Task: estimate the HSE06 hybrid DFT result for HZO [P$\bar{4}$m2].
Answer: electronic contribution to the dielectric constant 4.59, real part of the refractive index 2.14, optical anisotropy Δn 0.102, R (below E$_g$) 0.132 and optical polarizability 8.74 Å³ per formula unit

Task: estimate the HSE06 hybrid DFT result for KPrSiSe4 [P21].
Answer: electronic contribution to the dielectric constant 4.96, real part of the refractive index 2.23, optical anisotropy Δn 0.285, R (below E$_g$) 0.145 and optical polarizability 27.1 Å³ per formula unit

Q: What does HSE06 hybrid DFT give for Ba$_3$ThSe$_7$ [Imm2]?
A: The electronic contribution to the dielectric constant is 5.68, the real part of the refractive index is 2.38, the optical anisotropy Δn is 0.064, the R (below E$_g$) is 0.167 and the optical polarizability is 50.4 Å³ per formula unit.

Q: What does r2SCAN meta-GGA give for MgGa2O4 [P4122]?
A: The electronic contribution to the dielectric constant is 3.56, the ε$_0$ − ε$_∞$ is 6.00, the real part of the refractive index is 1.89, the optical anisotropy Δn is 0.001, the R (below E$_g$) is 0.094 and the optical polarizability is 7.77 Å³ per formula unit.
Experimentally, MgGa2O4 (spinel, Fd-3m) has a refractive index of 1.88 (single crystal, at 600 nm, ellipsometry).

Q: What does HSE06 hybrid DFT give for wurtzite cadmium selenide [P6$_3$mc]?
A: The electronic contribution to the dielectric constant is 5.96, the real part of the refractive index is 2.44, the optical anisotropy Δn is 0.019, the R (below E$_g$) is 0.175 and the optical polarizability is 8.46 Å³ per formula unit.
Experimentally, it has an electronic permittivity of 6, a refractive index of 2.54 (hexagonal, 6mm, at 1150 nm, uniaxial) and a size of the birefringence of 0.0195 (single crystal, at 2600 nm).

Task: estimate the HSE06 hybrid DFT result for gamma′-gallium(II) selenide.
Answer: electronic contribution to the dielectric constant 6.63, real part of the refractive index 2.58, optical anisotropy Δn 0.319, R (below E$_g$) 0.194 and optical polarizability 7.66 Å³ per formula unit
As measured, GaSe (phase not stated) has an electronic permittivity of 7 (single crystal, optical dielectric constant), a refractive index of 2.6 (mid-infrared) and a size of the birefringence of 0.35 (at 1000 nm, approximate value).

Q: What does HSE06 hybrid DFT give for Y$_3$CrO$_6$ [R$\bar{3}$]?
A: The electronic contribution to the dielectric constant is 3.83, the real part of the refractive index is 1.96, the optical anisotropy Δn is 0.034, the R (below E$_g$) is 0.105 and the optical polarizability is 15.6 Å³ per formula unit.

Q: What does r2SCAN meta-GGA give for spinel CuAl$_5$S$_8$?
A: The electronic contribution to the dielectric constant is 6.12, the ε$_0$ − ε$_∞$ is 4.50, the real part of the refractive index is 2.47, the optical anisotropy Δn is 0.000, the R (below E$_g$) is 0.180 and the optical polarizability is 37.1 Å³ per formula unit.

Q: What does HSE06 hybrid DFT give for Rb3Mn2Br7 [I4/mmm]?
A: The electronic contribution to the dielectric constant is 3.14, the real part of the refractive index is 1.77, the optical anisotropy Δn is 0.030, the R (below E$_g$) is 0.077 and the optical polarizability is 38.5 Å³ per formula unit.

Q: What does r2SCAN meta-GGA give for chalcopyrite AgGaS2 [I-42d]?
A: The electronic contribution to the dielectric constant is 6.25, the ε$_0$ − ε$_∞$ is 2.79, the real part of the refractive index is 2.50, the optical anisotropy Δn is 0.061, the R (below E$_g$) is 0.184 and the optical polarizability is 13.1 Å³ per formula unit.
As measured, it has an electronic permittivity of 5.7 (optical reflectivity), a refractive index of 2.4 (chalcopyrite) and a size of the birefringence of 0.053 (single crystal, negative (ne < no)).

Task: estimate the r2SCAN and r2SCAN+rVV10 result for BaCd$_2$P$_2$ [P$\bar{3}$m1].
Answer: electronic contribution to the dielectric constant 10.1, ε$_0$ − ε$_∞$ 8.89, real part of the refractive index 3.18, optical anisotropy Δn 0.145, R (below E$_g$) 0.272 and optical polarizability 22.8 Å³ per formula unit

Task: estimate the HSE06 hybrid DFT result for Al2GeS [I-42d].
Answer: electronic contribution to the dielectric constant 8.68, real part of the refractive index 2.95, optical anisotropy Δn 0.081, R (below E$_g$) 0.243 and optical polarizability 15.0 Å³ per formula unit